Simulation summary

With r²SCAN, we obtain for ScAl₃O₆ (R3̄) an E_f of -3.3 eV per atom.
With GGA-PBEsol, we obtain for PtNiS₂ (Pmmm) an electronic density of states near the Fermi level (within about 0.2 eV) of 0.185 states/eV per atom.
With rSCAN, we obtain for NbTi₃Si₈ (Pmm2) (-1% [100] uniaxial strain) (remark: doubtful: the average over energy may be far from the value at the Fermi level itself, and can even change the other way) an electronic density of states near the Fermi level (within about 0.4 eV) of 0.295 states/eV per atom.
Calculations on YPdSn (F-43m) with r2SCAN+rVV10 yield an atomic volume of 24 Å³/atom.
With PBE0@PBE, we obtain for InGa₃Se₂S₂ (P3m1) (+3% strain along the [11̄00] axis, no transverse cell relaxation) a calculated E_gap of 2.1 eV.
Calculations on HfVSSe₃ (P3m1) (+1% [11̄00] uniaxial strain) with PBE+D3(BJ) yield a mean strain normal to the load axis of -0.219 %.
Calculations on LaYAl2O6 (I-42m) (at 4 GPa) with r²SCAN yield a calculated E_gap of 4.2 eV.
With GGA-PBEsol, we obtain for zinc-blende copper iodide (remark: without LO-TO splitting) a maximum zone-center phonon frequency (no LO-TO splitting) of 145 1/cm. In experiments on it, the highest zone-centre phonon is 133 cm⁻¹ (single crystal, 80 K, Raman).
With GGA-PBEsol, we obtain for WMo2 (C2/m) (+1% biaxial strain in the (001) plane) an electronic density of states near the Fermi level (within about 0.2 eV) of 0.549 states/eV per atom, an energy relative to the unstrained structure of 4.434 meV/atom and a ⟨σ_∥⟩ (tension positive) of 4.744 GPa.
With GGA-PBE, we obtain for C54-titanium disilicide (at 2.5 GPa) an atomic volume of 14 Å³/atom. As measured, TiSi2 (Fddd) at ambient pressure has a volume of 14.14 Å³/atom (diffraction).
With PET-OMat-S (machine-learned potential), we obtain for HfSnS₄ (I4₁/a) a B_0 of 87 GPa.
Calculations on HfNb3O8 (Immm) (-2.4% biaxial strain in the (001) plane, other dimensions held) with MACE-MPA-0 (machine-learned potential) yield an energy relative to the unstrained structure of 26.93 meV/atom and a ⟨σ_∥⟩ (tension positive) of -15.68 GPa.